DFT results

HSE06 predicts that rhombohedral CaHgBr2 [R-3m] has a volume of 46.8 Å³ per atom. PBEsol gives monoclinic MgSn5Te6 [C2/m] (remark: without LO-TO splitting) a highest-frequency Γ mode without LO–TO splitting of 167 1/cm. B3PW91 predicts that orthorhombic SrCO3 [Imm2] (same cell size and shape as BaCO3) has a calculated lowest direct band-gap energy E_dir of 6.261 eV. LDA gives delafossite CuGaO2 [R-3m] (+1% biaxial strain in the (10-10) plane) a minimum optical phonon frequency ω_min at the Γ point (imaginary modes negative) of 133.3 1/cm. vdW-DF-cx predicts that tetragonal ordered Mg0.5Hg0.5SnP2 [I-4] (+1.6% axial strain along [001] at fixed cross-section) has an E_strained − E_unstrained of 1.734 meV/atom and a uniaxial stress (+ tensile, − compressive) of 1.340 GPa. HSEsol predicts that Mg2ScTaO6 [R3] (+0.75% biaxial strain in the (0001) plane) has a calculated lowest direct band-gap energy E_dir of 6.122 eV. HSE06 predicts that RbBrF6 [R-3m] has a calculated lowest direct band-gap energy E_dir of 5.400 eV. HSE06 gives monoclinic CuAgBi2O4 [C2/m] an average distance from Ag to its 2 nearest neighbors of 2.062 Å. r2SCAN predicts that Nb5In [P4/mmm] (+1.2% biaxial strain in the (001) plane) has a minimum optical phonon frequency ω_min at the Γ point (imaginary modes negative) of 87.84 1/cm. rVV10 gives trigonal TaWCSe2 [P3m1] a calculated VBM–CBM gap of 0.00 eV. PBEsol gives tetragonal Ga5NP4 [I-4] (remark: without LO-TO splitting) a highest-frequency Γ mode without LO–TO splitting of 536 1/cm. HSE06 gives monoclinic Rb2NaRhI4Br2 [C2/m] a calculated lowest direct band-gap energy E_dir of 2.477 eV. r2SCAN gives triclinic ordered IrSn0.5Ge0.5Te4 [P-1] a DOS within ~0.4 eV of E_F of 0.433 states/eV per atom, a shear modulus (VRH average) of 18.38 GPa, a Young's modulus E in the Hill approximation of 48.23 GPa, a Γ-point frequency of the computational cell's topmost phonon branch of 178.8 1/cm, an IrSnTe4–IrGeTe4 mixing energy (C2/m endmembers as reference) of 5.933 meV/atom and a Poisson's ratio ν_H in the Hill approximation of 0.312. PBEsol predicts that orthorhombic BaCa2O3 [Immm] has a calculated VBM–CBM gap of 2.67 eV. r2SCAN+rVV10 predicts that orthorhombic Zn2GeO4 [Imma] has a calculated VBM–CBM gap of 1.88 eV. In the lab, Zn2GeO4 (R-3) shows a band gap of 4.68 eV. PBEsol gives orthorhombic AlNbO4 [Pnc2] a minimum optical phonon frequency ω_min at the Γ point (imaginary modes negative) of 144.1 1/cm, a mean electronic dielectric constant ε_∞ of 5.118, an orientation-averaged phonon thermal conductivity at 300 K of 6.158 W/mK, an average κ_L at 300 K (isotopically pure) of 6.160 W/mK and a long-wavelength refractive index n_∞ averaged over polarisation directions of 2.262. Experiment gives AlNbO4 (C2/m) a thermal conductivity of 2 W/(m K) (polycrystal, 90.6% dense, 298 K, laser flash with DSC heat capacity).